pyrargyrite Ag3SbS3 (R3c): theory against experiment

Density
- calculated, DFT (LDA): 6.287 g/cm³
- calculated, DFT-PBEsol: 6.038 g/cm³
- calculated, HSE06+D3: 6.11 g/cm³
- calculated, r2SCAN+rVV10: 5.86 g/cm³
- experiment: 5.8 g/cm³ (pyrargyrite, specific gravity)

C12
- calculated, r2SCAN+rVV10: 31.3 GPa
- experiment: 26.3 GPa (pyrargyrite, single crystal)

Lattice constant c
- calculated, DFT (LDA): 9.089 Å
- calculated, DFT-PBEsol: 9.116 Å
- experiment: 8.73 Å (pyrargyrite)
- experiment: 8.721 Å (diffraction)
- experiment: 8.718 Å (pyrargyrite)
- experiment: 8.719 Å

Band gap
- calculated, r2SCAN+D4: 0.69 eV
- calculated, DFT (r2SCAN): 0.68 eV
- calculated, DFT (LDA): 0.21 eV
- calculated, mBJ: 1.23 eV
- calculated, HSE06@PBE: 1.22 eV
- calculated, PBE+D3(BJ): 0.46 eV
- calculated, DD-r2SCANH with spin-orbit coupling: 1.57 eV
- calculated, WC: 0.20 eV
- calculated, GLLB-SC: 0.92 eV
- calculated, DFT-PBEsol: 0.41 eV
- calculated, DFT-PBE: 0.47 eV
- calculated, hybrid DFT (HSE06): 1.46 eV
- calculated, PW91: 0.50 eV
- calculated, HSE06+D3: 1.42 eV
- experiment: 1.77 eV (single crystal, thermal gap from intrinsic conductivity, conductivity vs temperature)
- experiment: 1.8 eV (pyrargyrite)
- experiment: 1.84 eV (pyrargyrite, powder, diffuse reflectance spectroscopy)
- experiment: 1.93 eV (optical gap, pyrargite, single crystal, 300 K, absorption edge)

Highest zone-center phonon (calculated without LO-TO splitting)
- calculated, r2SCAN+rVV10: 333 cm⁻¹
- experiment: 322 cm⁻¹ (powder, 77 K, infrared absorption)

C13
- calculated, r2SCAN+rVV10: 32.2 GPa
- experiment: 28 GPa (pyrargyrite, single crystal)

Formation energy
- calculated, DFT-PBEsol: -0.131 eV/atom
- calculated, r2SCAN+rVV10: -0.196 eV/atom
- calculated, PET-OMat-S+D3(BJ) (machine-learned potential): -0.189 eV/atom
- calculated, HSE06+D3: -0.177 eV/atom
- calculated, PET-OMAD-S (machine-learned potential): -0.127 eV/atom
- experiment: -141 kJ/mol, or -0.209 eV/atom (formation enthalpy, 298 K, EMF)
- experiment: -141 kJ/mol, or -0.2088 eV/atom (formation enthalpy, powder, 298 K, EMF with solid electrolyte)

C11
- calculated, r2SCAN+rVV10: 49.7 GPa
- experiment: 52.7 GPa (pyrargyrite, single crystal)

Volume
- calculated, DFT (LDA): 20.43 Å³/atom
- calculated, PET-OMAD-S+D3(BJ) (machine-learned potential): 19.77 Å³/atom
- calculated, r2SCAN+rVV10: 21.91 Å³/atom
- calculated, PET-OMat-S+D3(BJ) (machine-learned potential): 21.26 Å³/atom
- calculated, HSE06+D3: 21.04 Å³/atom
- calculated, DFT-PBEsol: 21.27 Å³/atom
- calculated, PET-OMAD-S (machine-learned potential): 21.28 Å³/atom
- experiment: 21.94 Å³/atom (diffraction)
- experiment: 21.91 Å³/atom (diffraction)